1. orthorhombic LaScO3 (space group Pnma), on the r2SCAN structure: an optimally tuned hybrid with spin-orbit coupling calculated smallest direct gap 6.38 eV [experiment: band gap 6.0 eV (onset of optical conductivity)]
2. K3SmAs2S8 (space group C2/c): r2SCANh (remark: 4f levels left out) calculated smallest direct gap 2.94 eV [experiment: band gap 2.2 eV (UV/vis/NIR spectroscopy)]
3. CsInCl3 (space group I4/m), at the r2SCAN+rVV10 geometry: HLE17 calculated smallest direct gap 2.34 eV [experiment: optical gap 3.0 eV (charge-ordered distorted double perovskite, 300 K, optical absorbance)]
4. Tl6SI4 (space group P4/mnc), at the r2SCAN+rVV10 geometry: TASK calculated smallest direct gap 2.97 eV [experiment: band gap 2.04 eV]
5. Na3Sn2ClF6 (space group R-3c): HSEsol calculated smallest direct gap 4.38 eV
6. Cs2KMnF6 (space group Fm-3m): LDA calculated smallest direct gap 0.50 eV
7. tetragonal lanthanum oxychloride (space group P4/nmm): B3LYP calculated smallest direct gap 6.17 eV
8. lithium trihydrogen selenite (space group Pc), r2SCAN-optimized structure: r2SCAN0 calculated smallest direct gap 6.97 eV [experiment: optical gap 4.9 eV (single crystal, 298 K, approximate value, optical absorption edge)]